DFT results

Calculations on RuPt2 in Cmcm with PBEsol yield an electron-phonon interaction constant lambda of 0.613 and an electron MFP at 300 K of 3.022 nm. With LDA, we obtain for Ga3AlP2Sb2 in R3m a calculated Eg of 0.00 eV. Calculations on Ba5Sb2OSe in P4/mmm with TASK yield a hole effective mass (harmonic mean over directions) of 0.371 m_0. With BEEF-vdW, we obtain for PbAg2SiSTe3 in Cm a calculated Eg of 0.89 eV. With HSE06, we obtain for BaSrTe2 in R3m a calculated Eg of 2.46 eV. With rev-vdW-DF2, we obtain for TeSePtS6 in Cm (remark: doubtful: the cell and its end members may not have kept one structure) an alloy formation enthalpy from the C2/m parent compounds Te2PtS6 and Se2PtS6 of 6.441 meV/atom. With PBEsol, we obtain for Cd3Hg2Zn2Te7 in R3m a mean atomic volume of 32.4 A^3/atom. Calculations on trigonal Se (uniaxially strained by +1% along [0001]) with rVV10 yield a mean atomic volume of 26.7 A^3/atom. Experimentally, unstrained Se (P3221) has a volume of 27.10 Å³/atom (diffraction). With r2SCAN+rVV10, we obtain for CuBi2F8 in C2/m a highest spin magnetic moment among all atomic sites of 0.793 μ_B. With PBEsol, we obtain for SrIrNiP2 in I-4m2 a lowest zone-centre optic mode frequency (negative when imaginary) of 95.72 cm-1. Calculations on CoPS in Pmn21 (uniaxially strained by -1% along [100]) with PBEsol yield an E_strain of 1.004 meV/atom and a uniaxial stress (tension positive) of -2.465 GPa. With r2SCAN, we obtain for CoNiCd2 in P4/mmm a ΔHf of 0.20 eV per atom.